First-principles data

Calculations on the reaction [CH3S]* + Hf(NMe2)4 → NMe2* + [CH3S]Hf(NMe2)3 (Hf(NMe2)4 = tetrakis(dimethylamido)hafnium) at a full inhibitor layer of methanethiol (bound by MeSH + OH* → CH3S* + H2O; 3.3 per nm²) on amorphous HfO2 surface with an OH density of 6.7 nm⁻² (cell footprint 1.19 nm², gas pressure set to 10 Pa) with transition-state theory on rev-vdW-DF2//r²SCAN+rVV10 (remark: not checked against measurements; from a constrained structure, not a true saddle; one patch of a glass that a learned potential made; the products lie above the transition state; with estimated vibrations) yield a common logarithm of the forward reaction rate coefficient (per second, from the adsorbed state) at 250 °C of 6.4.
With HSE06 ΔSCF on r²SCAN+rVV10 geometries, we obtain for a C atom (bonded to H, N and C; one of 2 alike) of intact adsorbed pyridine on bare α-Al2O3(0001) (coverage 0.73 per nm²) (remark: not checked against measurements; less sure, as electrons probably drifted into a level that the hole pulls down) a core-level C 1s binding-energy shift (relative to C bonded to H, N and C in gaseous pyridine) of 0.65 eV.
Calculations on the reaction NH3(g) → NH2* + H* (dissociative adsorption; NH2 goes to the Al atom and H to the N atom) at two bonded surface atoms (bare Al and bare N) on clean (11-20) surface of AlN (1.07 nm² slab cell) with transition-state theory on rev-vdW-DF2//r²SCAN+rVV10 (remark: r2SCAN+rVV10 missed its lab check on barriers) yield a log10 of the rate in s⁻¹ per unoccupied site for gas-phase reactant at 1 Torr crossing the barrier at 1100 °C of 4.7, a log10 of the rate in s⁻¹ per unoccupied site for gas-phase reactant at 1 Torr crossing the barrier at 1350 °C of 4.5, a log10 of the rate in s⁻¹ per unoccupied site for gas-phase reactant at 1 Torr crossing the barrier at 1600 °C of 4.4, a log10 of the rate constant in s⁻¹ from the adsorbed state at 1100 °C of 9.2, a log10 of the rate constant in s⁻¹ from the adsorbed state at 1350 °C of 9.9 and a log10 of the rate constant in s⁻¹ from the adsorbed state at 1600 °C of 10.4.
With r²SCAN+rVV10, we obtain for a surface Ir atom (bonded to 9 Ir, and to N of the adsorbate; 0.1 Å above the adsorbate-free surface's top heavy atom; one of 2 alike) beside intact adsorbed SiMe2(NMe2)2 on bare Ir(111) (coverage 0.98 per nm²) a smallest bonded Ir–Ir distance of 2.72 Å, a max. Ir-Ir bond distance of 2.77 Å and a d(Ir–N_ads) of 2.28 Å.
With PBE0-D3(BJ)//ωB97X-D3(BJ), we obtain for the formation of the InCl2⁺/Cl⁻ ion pair in electron collisions with free InCl3 molecules (remark: not checked against measurements) a reaction threshold energy from thermochemistry at 0 K of 8.21 eV.
Calculations on Mg on Ga's site next to a vacancy of O in beta-Ga2O3 (C2/m) (in its lowest form at each charge) with DD-r²SCAN (remark: not checked against measurements) yield a defect relaxation volume in charge state +1 at E_F = E_VBM of 6.8 Å^3, a defect relaxation volume in charge state +1 at E_F = E_CBM of 14.0 Å^3, a strain derivative of the defect formation energy, dE_f/dε, for biaxial tension in the (001) plane, q = +1, E_F at the VBM of -69 meV/% and a dE^f/dε under [100] uniaxial tension, charge state +1, E_F = E_V of 16 meV/%.
With r²SCAN+rVV10, we obtain for polar orthorhombic (Pca21) ZrO2 with Ga on 3.12% of the cation sites and Nb on 3.12% of the cation sites (stress-free, one quasi-random Zr30GaNbO64 cell, uniform polarization reversal with oxygen crossing the cation planes, through Pbcm) (remark: this method missed its lab check; real films switch at far lower fields) an intrinsic coercive field from max. dE/dP along the path, forward switching of 12.3 MV/cm and an intrinsic switching field from the maximum slope of the energy path, backward of 12.2 MV/cm.
With DFT (LDA), we obtain for wurtzite AlN co-doped with Zn (4.17% of cation sites) and Zr (4.17% of cation sites) (stress-free, Al44Zn2Zr2N48 SQS supercell, one configuration, monodomain) (remark: not checked against measurements) an elastic constant C11 of 372 GPa, an elastic constant C12 of 146 GPa, an elastic constant C13 of 119 GPa, an elastic constant C33 of 338 GPa and an elastic constant C44 of 107 GPa.
With CCSD(T)//ωB97X-D3(BJ), we obtain for dissociative electron ionisation of an isolated PS molecule into P⁺, neutral S and 2 outgoing electrons (remark: not checked against measurements) a reaction threshold energy from thermochemistry at 0 K of 14.82 eV.
Calculations on Sc_Ca in Ca1 F2 (No. 225) (best-case growth conditions for incorporation, μ_Sc = 0 eV and μ_Ca = -1.35 eV with the elemental standard states as zero) with r²SCAN with HSE06 band edges (remark: not checked against measurements) yield a defect formation energy of the +1 charge state for E_F at the valence band edge of -6.81 eV, a defect formation energy of the 0 charge state for E_F at the valence band edge of 0.79 eV, a defect formation energy of the -1 charge state for E_F at the valence band edge of 10.18 eV, a defect formation energy of the -2 charge state for E_F at the valence band edge of 19.18 eV and a defect formation energy with E_F halfway between the VBM and CBM of -2.09 eV.
With B2GP-PLYP-D3(BJ)//ωB97X-D3(BJ), we obtain for the formation of the GeF3⁺/H⁻ ion pair in electron collisions with free GeHF3 molecules (remark: not checked against measurements) a reaction threshold energy from thermochemistry at 0 K of 13.15 eV.
Calculations on an O atom (bonded to 2 In and 2 Ga; 2.62 Å from the defect) at an O vacancy holding one H (charge -1; as H on metal; the missing O was bonded to 2 In and 2 Ga; nearest metals Ga at 1.8 Å, Ga at 2.3 Å, In at 2.5 Å, Zn at 3.4 Å and In at 3.5 Å) in amorphous InGaZnO4 (cooled at 270 K/ps) with DFT (r2SCAN) (remark: such values missed their lab check; a learned potential made the glass; the structure isn't a minimum in HSE06; it may ionize in a larger cell; metals trap two of the electrons, and in HSE06 such forms are almost never as stable as charge +1; includes a lasting rearrangement of the glass) yield a ¹⁷O NMR quadrupolar coupling parameter C_Q of 4.09 MHz and an EFG asymmetry parameter η of 0.69.
Calculations on the etch step (*Si)SiF3 + H2O(g) → *SiH + SiF3(OH)(g) (H2O breaking the last Si-Si back bond; once the site has reacted with 2 HF) on Si(111):H with one H per top Si (lateral cell area of 1.15 nm²) with transition-state theory on HSE06-D3(BJ)//r²SCAN+rVV10 (remark: r2SCAN+rVV10 missed its lab check on barriers; a lower path may exist) yield a base-10 logarithm of the forward rate per unoccupied site in s⁻¹, from the gas at 1 Torr, 25 °C of -20.9, a base-10 logarithm of the forward rate per unoccupied site in s⁻¹, from the gas at 1 Torr, 250 °C of -10.9, a base-10 logarithm of the forward rate per unoccupied site in s⁻¹, from the gas at 1 Torr, 600 °C of -5.5, a log10 of the rate constant (s⁻¹) from the adsorbed state at 25 °C of -14.4 and a log10 of the rate constant (s⁻¹) from the adsorbed state at 250 °C of -3.6.
With DFT (PBEsol), we obtain for Ba1 Ge1 (No. 63) (axis convention c < a < b) a lattice constant a of 4.981 Å, a b of 11.975 Å and a unit-cell parameter c of 4.234 Å. When it is measured, a = 5.057, b = 11.942, c = 4.299 Å (diffraction, on the paper's own axes).
Calculations on polar orthorhombic (Pca21) HfO2 with Sr on 3.12% of the cation sites and compensating vacancies on 1.56% of the O sites ((111) film at -1% biaxial strain, one quasi-random Hf31SrO63 cell, uniform polarization reversal with oxygen crossing the cation planes, through Pbcm) with DFT (r2SCAN) (remark: the same calculation in r2SCAN+rVV10 missed its lab check; real films switch at far lower fields) yield an intrinsic coercive field from max. dE/dP along the path, forward switching of 19.4 MV/cm and an intrinsic switching field from the maximum slope of the energy path, backward of 20.3 MV/cm.
Calculations on gaseous pyrrolidine with ωB97M-V without VV10//ωB97X-D3(BJ) yield a μ_tot of 1.33 D and an isotropic static electronic polarizability of 8.48 Å^3.
With transition-state theory on ωB97M-V//r²SCAN+rVV10, we obtain for the reaction Ru(C6H6)(chd·H)* + H2 → Ru(chd·H)(H2)* + C6H6 (with further changes of bonds) on methylated amorphous SiO2 (a model of SiOCH), with 2.8 Si-CH3 and 1.4 OH per nm², carrying the product of O-H* + Ru(C6H6)(chd) → O-Ru(C6H6)(chd·H)* (cell footprint 1.45 nm², gas pressure set to 10 Pa) (remark: not checked against measurements; one patch of a glass that a learned potential made; other bonds change too; the slab may have a lower form) an activation energy from the local Arrhenius slope for gaseous product desorption at 250 °C of 0.48 eV and a decadic logarithm of the rate constant for release of the gaseous product from the surface in s⁻¹ at 250 °C of 11.2.
Calculations on gaseous [ZnMe(OAc)]2 with PBE0-D3(BJ) yield a central-atom-to-ligand Zn-C distance of 1.932 Å, a shortest centre–ligand Zn–O bond length of 1.951 Å, a max. Zn-O bond length (central atom to ligand) of 1.967 Å, an intrinsic atomic orbital charge on the central Zn of 1.33 e, an atoms-in-molecules (AIM) charge of the central Zn atom of 1.07 e and a d(M···M), M = central atom of 3.103 Å.
With hybrid DFT (HSE06), we obtain for B_i in hexagonal CdS a minimum B–S interatomic distance in charge state +3 of 1.83 Å, a minimum B–S interatomic distance in charge state +1 of 1.66 Å and a minimum B–S interatomic distance in charge state 0 of 1.72 Å.
With ωB97M-V//ωB97X-D3(BJ), we obtain for gaseous WOF2 (name: difluorooxotungsten) a singlet–triplet splitting ΔE_ST (triplet minus singlet, no ZPE) of 0.28 eV.
With ωB97M-V//ωB97X-D3(BJ), we obtain for the dissociation of GeF3Cl into GeF2Cl and F in the gas phase (remark: not checked against measurements) a bond dissociation energy D_0 of 5.17 eV.
With B3LYP-D4/C-PCM, we obtain for breaking of the Al–O bond in the Al2O3 model compound Al(OH)2(H2O)-OAl(OH)2(H2O) by the HO2⁻ ion (its O–O bond remaining unbroken) under aqueous conditions (3 additional explicit water molecules, 1 M etchant, pathway in which the metal first binds the incoming group) (remark: this method missed its lab check; the metal has fewer neighbors than in many solids, so may react far more easily than its film; the metal may hold too few waters; ωB97M-V's barriers on metals are below measured ones; forms with a further bridge, which can be much lower, were left out) a Gibbs free energy increase at 25 °C between the two points that define the ωB97M-V barrier of 53.6 kJ/mol.
With r²SCAN+rVV10, we obtain for the reaction Si-O + H2O → Si-OH + H-O of one molecule with one Si-O bond in Si36F8O68 model of FSG (SiOF) containing 7 atom % F (one site selected for a low-lying transition state and product, d(Si–O) = 1.63 Å, ∠Si–O–Si = 123°, attacked Si with 4 O neighbors, leaving O with 2 Si) (remark: this method missed its lab check on reaction energies; the glass is a bond-switching model) a reaction energy ΔE referenced to the isolated molecule and the bare glass, negative if favorable of -0.46 eV.
With HSE06 on r²SCAN+rVV10 geometries, we obtain for tetragonal (P42/nmc) ZrO2 with Ti on 6.25% of the cation sites (clamped to the polar phase's (001) plane at -3% biaxial strain, in its own lowest orientation, one quasi-random Zr30Ti2O64 cell) (remark: the same calculation in r2SCAN+rVV10 missed its lab check) a relative energy (polar Pca2_1 film = 0) of -14.9 meV per formula unit.
Calculations on the 12 non-hydroxyl O atoms (those within 4 Å of the defect) at interstitial H (charge -1; as a hydroxyl; nearest metals Zn at 2.6 Å, In at 2.6 Å, Zn at 3.0 Å, In at 3.0 Å and In at 3.2 Å) in a-InGaZnO (In:Ga:Zn = 5:1:3) with DFT (r2SCAN) (remark: not checked against measurements; a learned potential made the glass; it may ionize in a larger cell; metals trap two of the electrons, and in HSE06 such forms are almost never as stable as charge +1; includes a lasting rearrangement of the glass; without the cell's charged background, about 0.2 eV higher per unit of positive charge) yield a mean O 1s ΔBE (initial state, same atoms, defective minus defect-free) of -0.01 eV.
With ωB97M(2)//PBE0-D3(BJ), we obtain for the gas-phase reaction MoCl6 + NH3 → MoCl5(NH2) + HCl (remark: not checked against measurements; the barrier from the reactants' complex may be much higher) an enthalpy of activation at 298 K (one step, relative to separated reactants) of 56.7 kJ/mol.
Calculations on the fcc Ir(111) / 4 atomic planes of bcc Mo(110) / fcc Ir(111) junction (listed from the bottom up, matched at 15:14:15 surface cells, strained by up to 1.4%, each crystal's close-packed rows turned from the last one's by 11° then 11°, the two leads aligned) with r²SCAN + Landauer transport (remark: this method missed its lab check on sharp joins of pure metals; an idealized interface) yield a Sharvin-corrected specific resistance of 1.68 fΩ m², an average electron reflection coefficient of 76.0 % and a Landauer–Büttiker conductance per unit area of 0.4526 ×10¹⁵ S/m².
Calculations on the gas-phase addition reaction of MoO2I2 with N2H4 giving MoO(NH2NH)(OH)I2 with transition-state theory with Eckart tunneling on ωB97M-V//ωB97X-D3(BJ) (remark: not checked against measurements; may be far slower at low pressure) yield a log10 of the bimolecular rate constant in cm³/(molecule·s) at 100 °C (high-pressure limit) of -22.8, a log10 of the bimolecular rate constant in cm³/(molecule·s) at 200 °C (high-pressure limit) of -21.3, a log10 of the bimolecular rate constant in cm³/(molecule·s) at 300 °C (high-pressure limit) of -20.3 and a log10 of the bimolecular rate constant in cm³/(molecule·s) at 400 °C (high-pressure limit) of -19.5.
With transition-state theory on optB88-vdW//r²SCAN+rVV10, we obtain for MoCl5 adsorbed on a full inhibitor layer of butanethiol (bound by BuSH → C4H9S* + ½ H2; 5.7 per nm²), less one molecule per cell, on bare ruthenium(0001) (cell footprint 1.57 nm², gas pressure set to 10 Pa) (remark: not checked against measurements; it binds more strongly between the inhibitors; the adsorbed precursor is ionized, so this holds only at about one per cell; with estimated vibrations) a base-10 logarithm of the equilibrium fractional coverage of the intact adsorbate at 400 °C, without reactions of -0.1.
With rev-vdW-DF2, we obtain for the reaction BOH* → OH* + B* on W(110) a d(B–O) at the transition state for the bond being cleaved of 2.17 Å, a TS imaginary mode frequency with a frozen slab (absolute value) of 312 cm^-1, a net Bader charge on the adsorbate in the activated complex of -1.03 e and a ZPE correction to the forward barrier of -0.02 eV.
Calculations on P21/c Hf0.5Zr0.5O2 with 6.25% of the cations replaced by Ce (+1% biaxial strain relative to the polar phase's (111) plane, lowest-energy orientation for this phase, one Hf15Zr15Ce2O64 SQS cell) with HSE06 on r²SCAN+rVV10 geometries (remark: not checked against measurements) yield a relative energy (polar Pca2_1 film = 0) of 35.9 meV per formula unit.
With PBE0-D3(BJ)/SMD//B3LYP-D4 with no outer waters, we obtain for [Ge(OH)4](aq) + H3PO4 ⇌ [Ge(H2PO4)(OH)3(H2O)](aq) (ligand, in any protonation state: phosphate) (remark: not checked against measurements, and ωB97M-V/SMD's mean absolute error on binding constants is 8.1 log units) a log K at 25 °C of -1.9.